DFT results

Calculations on neutral antisite Al on the P sublattice in ordered AlP0.5As0.5 (R3m) (in-plane biaxial strain of +4.5%, (0001) orientation (pseudocubic {111}), 28-atom simulation cell, elemental phases as reference) with SevenNet-0 (machine-learned potential) yield a defect formation energy of 2.43 eV.
With DFT-r2SCAN, we obtain for In2AgAu5O4 (indium silver gold oxide) (Pm) a density of states within about 0.4 eV of the Fermi level of 0.166 states/eV per atom.
With DFT-PBE, we obtain for the (001) surface of Ni2Cu2Al3 (C2/m) (17.6 Å film) a surface energy of 1.72 J/m².
With PBE+D3(BJ), we obtain for the (010) facet of In2AlP3 (indium aluminum phosphide) (Imm2) (18.2 Å thin film) an electron affinity of 3.93 eV.
With vdW-DF-cx, we obtain for the (11-20) facet of TiNiSi4 (titanium nickel silicide) (R-3m) (5.5 Å thin film) a work function of 4.55 eV.
With PET-OMat-S (machine-learned potential), we obtain for the (001) facet of TiRuSi (titanium ruthenium silicide) (Pnma) (3.6 Å thin film) a surface energy of 2.16 J/m².
Calculations on the (110) facet of RbAu (rubidium auride) (Pm-3m) (14.8 Å thin film) with RPBE yield an electron affinity of 2.60 eV.
Calculations on Sn substituting for Nb (site 1 of 3) in Nb3RuN4 (P3m1) (under -0.75% of biaxial strain in the (0001) plane, 16.7% Sn) with DFT-PBE yield a density of states within about 0.4 eV of the Fermi level of 0.455 states/eV per atom.
Calculations on a C-on-N substitution in Ca2NCl (calcium nitride chloride) (P-3m1) (substitution level 1/9) with SevenNet-l3i5 (machine-learned potential) yield a substitution energy of 3.39 eV.
Calculations on the (100) surface of Zr4CP4 (I4/mmm) (9.2 Å film) with DFT-PBEsol yield a surface energy of 0.86 J/m².
With DFT-PBEsol, we obtain for zinc-blende boron phosphide(110) surface (20.9 Å thin film) (remark: doubtful: it includes the strain energy of another functional's geometry) a surface energy of 2.19 J/m².
Calculations on Sb2SSeTe (P21/m) with rVV10 yield a calculated band gap of 0.00 eV.
With DFT-r2SCAN, we obtain for NbN (Fm-3m) a density of states within about 0.4 eV of the Fermi level of 0.442 states/eV per atom.
Calculations on the (001) surface of SrPtIn2 (Cmcm) (15.7 Å film) with WC yield a calculated band gap of 0.00 eV.
With DFT (LDA), we obtain for a two-dimensional (2D) nanosheet of ordered HfS0.5Se1.5 (Pm) (1 layer thick) a hole mass (harmonic mean over directions) of 0.182 m_e.
With rev-vdW-DF2, we obtain for GeBi2Se2Te2 (R3m) a volume of 29.9 Å³ per atom.
Calculations on Li6AsPO8 (Pm) with MACE-MPA-0+D3(BJ) (machine-learned potential) yield a transverse speed of sound in a polycrystal of 3.823 km/s and an elastic Debye temperature of 585.2 K.
With r2SCAN+D4, we obtain for ordered Cd0.5Mg0.25Hg0.25S0.5Te0.5 (Cm) (remark: doubtful: it includes the strain energy of another functional's geometry) an energy of mixing from CdHgSTe and CdMgSTe in the P3m1 structure of -12.00 meV/atom.
Calculations on omega-phase titanium(0001) surface (9.3 Å thin film) with DFT-PBE yield a density of states within about 0.2 eV of the Fermi level of 1.137 states/eV per atom.
With LDA+U, we obtain for rutile-type vanadium(II) fluoride a largest spin moment on one atom of 2.758 μB.
With BLYP, we obtain for the (010) facet of Fe-Pd-Ni compound FePdNi (Imm2) (7.0 Å thin film) a work function of 4.02 eV.
Calculations on the (11-20) facet of SnPbGe2 (tin lead germanide) (R3m) (6.7 Å thin film) with DFT-PBE yield a density of states within about 0.2 eV of the Fermi level of 0.430 states/eV per atom.
Calculations on ordered InP0.5As0.5(11-20) surface (R3m) (6.4 Å thin film) with DFT-PBE yield an ionization potential of 5.05 eV.
With r2SCAN+rVV10, we obtain for a two-dimensional (2D) nanosheet of hexagonal molybdenum ditelluride (3-layer slab) an electron affinity of 3.97 eV. In the lab, MoTe2 (P63/mmc) shows an electron affinity of 4.14 eV (film, 5.6 nm, UPS valence edge combined with the Tauc gap).
Calculations on a Sc-on-Ti substitution in TiNiSi2 (titanium nickel silicide) (P4/mmm) (substitution level 1/8) with DFT-PBE yield a substitution energy of 0.18 eV.
Calculations on the (110) surface of Cs2AgGaF6 (Fm-3m) (12.7 Å film) with DFT-PBE yield a mean distance to the nearest neighbour of 2.216 Å, a distance between the film's outermost nuclei of 11.95 Å and a shortest distance between two atoms of 1.862 Å.
With PBEsol+D3(BJ), we obtain for the (11-20) surface of Ga2AsBi (P3m1) (6.5 Å film) a calculated band gap of 0.25 eV.
Calculations on a two-dimensional (2D) nanosheet of HfSeTe with RPBE yield a work function of 4.56 eV.
With DFT-PBEsol, we obtain for Bi substituting for Zr in a sheet of ZrSe2 (1 in 12) a work function of 6.15 eV.
With DFT (LDA), we obtain for Fe substituting for Ga in zinc-blende GaAs (F-43m) (1 in 16) (remark: doubtful: the moment doesn't fit the electron count, so bands are partly filled on this k-mesh) a net spin moment of the cell of 3.889 μB and a largest spin moment on one atom of 2.913 μB.
Calculations on Ir2PdNi3Si3 (iridium palladium nickel silicide) (Amm2) with DFT-r2SCAN yield a density of 11.28 g/cm³, a mean distance to the nearest neighbour of 2.309 Å, a lattice constant a of 3.628 Å, a lattice constant b of 10.59 Å, a lattice constant c of 5.758 Å and a mean distance from Pd to its 11 nearest neighbours of 2.660 Å.
With DFT-PBEsol, we obtain for a neutral Hg vacancy (site 2 of 3) in Cd3Hg3S2Se4 (P3m1) (36-atom cell) (remark: doubtful) a net spin moment of the cell of 0.418 μB and a largest spin moment on one atom of 0.051 μB.